Computed values

With PBEsol, we obtain for Sc2BiAlO6 in R3, rhombohedral (-1% axial strain in the [0001] direction) a mean atomic volume of 11.7 Å³/atom.

With PET-OMat-S (machine-learned potential), we obtain for Ge5Si2C3 in R3m, rhombohedral a mean atomic volume of 15.4 Å³/atom.

With MACE-MPA-0 (machine-learned potential), we obtain for Nb2AsP in Pc (+1.5% biaxial strain in the (001) plane) a mean atomic volume of 16.8 Å³/atom.

With MACE-MPA-0 (machine-learned potential), we obtain for Te2MoO9 in Cmmm (at 9 GPa) a mean atomic volume of 14.3 Å³/atom.

Calculations on Sb2PI in P3m1, trigonal (at 1.5 GPa) with PBE+D3(BJ) yield a mean atomic volume of 26.6 Å³/atom.

Calculations on Si2CGe in R3m, rhombohedral (-0.75% axial strain in the [11-20] direction) with PBE yield a mean atomic volume of 15.3 Å³/atom.

Calculations on PdNiSi2 in Pmc2_1, orthorhombic (-0.8% axial strain in the [100] direction) with PET-MAD-S 1.6 (machine-learned potential) yield a mean atomic volume of 13.3 Å³/atom.

Calculations on InLi2F3 in Immm, orthorhombic (at 4.5 GPa) with PET-OMat-S (machine-learned potential) yield a mean atomic volume of 11.9 Å³/atom.

Calculations on Al4SbAs2P in P-42m with GFN1-xTB (tight binding) yield a mean atomic volume of 22.4 Å³/atom.

Calculations on CuNi2O4 in Fd-3m, cubic with PBEsol yield a mean atomic volume of 9.4 Å³/atom.

With PBE, we obtain for Cu3Au-type ScPt3 a mean atomic volume of 16.0 Å³/atom. In the lab, it shows a volume of 15.50 Å³/atom (diffraction).

Calculations on ZrTiCu2 in P4mm, tetragonal (+1% equibiaxial strain in (001)) with EAM (force field) yield a mean atomic volume of 15.4 Å³/atom.

With r2SCAN, we obtain for K2GeBr6 in P2_1/c, monoclinic a mean atomic volume of 31.4 Å³/atom.

Calculations on PbSnS2 in Cm, monoclinic (-1.5% equibiaxial strain in (010)) with PET-MAD-S 1.6 (machine-learned potential) yield a mean atomic volume of 25.4 Å³/atom.

With PET-OMat-S (machine-learned potential), we obtain for Hf2Zr2C3N in R-3m, rhombohedral a mean atomic volume of 12.6 Å³/atom.

Calculations on SiH in P-3m1 with LDA yield a mean atomic volume of 14.9 Å³/atom. In experiments on it, the volume is 17.15 Å³/atom (diffraction).